Within HSE06, hexagonal ScTe in P6₃/mmc, hexagonal is found to have a volume of 25.0 Å³ per atom. In the lab, ScTe (P63/mmc) shows a volume of 24.71 Å³/atom (293 K, diffraction). Within TPSS, hexagonal Hf₄C₂AsSe in P6̄m2, hexagonal (biaxially strained by -1.5% in the (0001) plane) is found to have a density of states within about 0.2 eV of the Fermi level of 0.296 states/eV per atom. rhombohedral SiGe₄ in R3̄m, rhombohedral (biaxially strained by +2% in the (112̄0) plane) was studied in HSE06, where its calculated smallest direct gap equals 0.745 eV. As measured, Si0.2Ge0.8 (hexagonal (lonsdaleite, 2H) random alloy, P63/mmc) has a band gap of 0.57 eV (nanostructure, 4 K, photoluminescence). GdRh5Ga in R-3 was studied in PBE+U, where its largest spin moment on one atom equals 6.900 μB. Within r²SCAN+D3(BJ), hexagonal WV₂S₄Se₂ in P6̄m2, hexagonal is found to have a density of states within about 0.2 eV of the Fermi level of 0.234 states/eV per atom, a spin polarisation near the Fermi level of -56.25 % and a largest spin moment on one atom of 1.026 μB. palmierite-type Sr₃V₂O₈ was studied in PBEsol, where its calculated smallest direct gap equals 3.803 eV. In the lab, it shows an optical gap of 3.85 eV (rhombohedral, fundamental absorption boundary, optical absorption). trigonal Ta₄Nb₂C₃ in P3m1, trigonal was studied in PBEsol, where its bulk modulus equals 260 GPa. tetragonal PbPtN in P4₂/mmc, tetragonal was studied in LDA, where its bulk modulus equals 114 GPa. Within PET-OMAD-S (machine-learned potential), triclinic Si₄CSn₂Ge in P1, triclinic (Cm ordered phase, 67% dissimilar pairs) is found to have an energy relative to the Cm order with 100% unlike pairs of -3.548 meV/atom. monoclinic Ge₅Si₃C₆ in Cm, monoclinic was studied in PET-OMat-S (machine-learned potential), where its formation energy equals 0.43 eV per atom. RbSc5Te8 in C2/m (-2% uniaxial strain along [100]) was studied in r2SCAN, where its calculated smallest direct gap equals 0.766 eV. Within rev-vdW-DF2, BiS2 in C2/m is found to have a bulk modulus of 23 GPa. When BiS2 (monoclinic high-pressure phase, C2/m) is measured, the bulk modulus is 35.5 GPa (powder XRD in diamond anvil cell).